Calculations on MgAu5Ag2 (I4/mmm) with vdW-DF3-opt2 yield a density of states within about 0.2 eV of the Fermi level of 0.287 states/eV per atom.
Calculations on Pb2GeTe3 (Immm) with r²SCAN (remark: doubtful) yield a hole mass (harmonic mean over directions) of 0.100 m_e.
Calculations on CoPt3Fe12 (No. 123) with GGA-PBEsol yield a formation energy of -0.03 eV/atom.
With GGA-PBEsol, we obtain for Co3Pd4Ni (No. 25) (+1% [010] uniaxial strain) a net magnetic moment of 0.99 μB/atom.
With r²SCAN, we obtain for Sr2LuBiO6 (No. 12) ((010) in-plane biaxial strain of +0.8%) (remark: doubtful) a hole mass (harmonic mean over directions) of 1.267 m_e.
With TM, we obtain for ZrC12 (No. 225) a density of states within about 0.4 eV of the Fermi level of 0.443 states/eV per atom.
Calculations on In2B2N3Sb (No. 44) with GGA-PBEsol yield a formation energy of 0.14 eV/atom.
With HISS, we obtain for TaP (I41md) (+3% biaxial strain in the (100) plane) a calculated band gap of 0.00 eV. In the lab, unstrained TaP (I41md) shows a band gap of 0 eV (metallic, no gap).
With r²SCAN, we obtain for Au7Pt (No. 139) a density of states within about 0.2 eV of the Fermi level of 0.290 states/eV per atom.
Calculations on TiAg5 (No. 65) with r²SCAN+rVV10 yield a density of states within about 0.2 eV of the Fermi level of 0.513 states/eV per atom, a spin polarisation near the Fermi level of 18.87 % and a largest spin moment on one atom of 1.280 μB.
With r²SCAN+D4, we obtain for C6H8As2O4S (No. 11) (remark: doubtful) a mean electron effective mass of 3.94 m_e.
Calculations on Cd3Be2Se4Te (No. 160) with r²SCAN yield a bulk modulus of 53 GPa.
Calculations on Pb2Hg4SSe5 (P3m1) with SCAN (remark: doubtful: it includes the strain energy of another functional's geometry) yield a formation energy of -0.25 eV/atom.
Calculations on Pb2MgSe3 (Immm) with HSE yield a mean electron effective mass of 0.21 m_e.
With EAM (force field), we obtain for Co4PtNi3 (C2/m) (-0.75% biaxial strain in the (100) plane) an energy relative to the unstrained cell of 1.425 meV/atom and a mean in-plane stress, positive in tension of -2.748 GPa.
Calculations on L12 Fe3Ge (-2% [001] uniaxial strain) with DFT-LDA yield a net magnetic moment of 1.40 μB/atom. As measured, unstrained Fe3Ge (Pm-3m) has a net moment of 1.65 μB/atom (by magnetisation measurements).